DFT results

gallium aluminum nitride (Ga3AlN4) (R-3m)
functional: MACE-MPA-0 (machine-learned potential)
volume: 9.4 Å^3/atom

Li2 Ni3 O8 Sb1 (R-3m)
functional: GGA-PBEsol
volume: 10.1 Å^3/atom

Nb1 O6 Sb1 Sr2 (P4/mmm)
functional: GGA-PBE
volume: 14.6 Å^3/atom

Mo2 Se7 Te1 W2 (Pm), (100) biaxial strain, ε = +0.75%
functional: rev-vdW-DF2
volume: 21.5 Å^3/atom

strontium hafnium tin oxide (Sr2HfSnO6) (C2/m), P = 4.5 GPa
functional: MACE-MPA-0 (machine-learned potential)
volume: 13.4 Å^3/atom

CsPbCl2Br perovskite (P4/mmm), -1% strain applied along the [100] axis
functional: GGA-PBE
volume: 39.9 Å^3/atom

lead hafnium zirconium oxide (Pb2HfZrO6) (P4/mmm)
functional: GGA-PBEsol
volume: 14.0 Å^3/atom

Sc6InN7 (C2/m)
functional: GGA-PBE
volume: 11.7 Å^3/atom

magnesium iron oxide (MgFeO2) (Pmmm), (001) biaxial strain, ε = +1%
functional: MACE-MPA-0 (machine-learned potential)
remark: doubtful
volume: 10.7 Å^3/atom

Ge1 N8 Si5 (Pm), (001) biaxial strain, ε = +1%
functional: r²SCAN
volume: 10.8 Å^3/atom

V2CP MAX phase (P63/mmc)
functional: PET-OMAD-S (machine-learned potential)
volume: 10.8 Å^3/atom

fcc Cu, +2% strain applied along the [111] axis
functional: PET-OMat-S (machine-learned potential)
volume: 11.9 Å^3/atom
measured: unstrained Cu (Fm-3m): volume 11.81 Å³/atom (diffraction)

Mg2 Pb2 Se1 Te3 (Pmmm)
functional: MACE-MPA-0 (machine-learned potential)
volume: 30.1 Å^3/atom

lithium cadmium nitride (LiCdN) (P2_1/c)
functional: GGA-PBEsol
volume: 13.4 Å^3/atom

Ti-W compound TiW (P2_1/m), (001) biaxial strain, ε = +1.5%
functional: rev-vdW-DF2
volume: 16.2 Å^3/atom

Ge5 N8 Si1 (Cc), (001) biaxial strain, ε = -2.4%
functional: PET-OMat-S (machine-learned potential)
volume: 12.0 Å^3/atom

bütschliite K2CaC2O6, (0001) biaxial strain, ε = -3%
functional: r²SCAN
volume: 13.4 Å^3/atom
measured: unstrained K2CaC2O6 (R-3m): volume 13.76 Å³/atom (diffraction)

hafnium zirconium chloride (HfZrCl8) (P2), (001) biaxial strain, ε = -1.5%
functional: PBE+D3(BJ)
volume: 26.8 Å^3/atom

Ge2 O8 Si1 Sn1 (Cmm2)
functional: GGA-PBE
volume: 10.0 Å^3/atom

lanthanum magnesium indium carbide (La6MgInC2) (P4/mmm)
functional: SevenNet-0 (machine-learned potential)
volume: 29.1 Å^3/atom

Ni-Fe compound NiFe (C2/m)
functional: PET-OMat-S (machine-learned potential)
volume: 10.6 Å^3/atom
measured: NiFe (P4/mmm): volume 11.49 Å³/atom (diffraction)

rubidium tungsten oxide (Rb2WO4) (C2/m), (001) biaxial strain, ε = +1.5%
functional: GGA-PBEsol
volume: 20.5 Å^3/atom
measured: unstrained Rb2WO4 (C2/m): volume 20.38 Å³/atom (diffraction)

ZrTi2N3 (I4/mmm), +2% biaxial strain in the (001) plane
functional: GGA-PBE
volume: 10.9 Å^3/atom

BiTiO3 (Pm-3m), at 6 GPa
functional: PET-MAD-S 1.6 (machine-learned potential)
volume: 11.7 Å^3/atom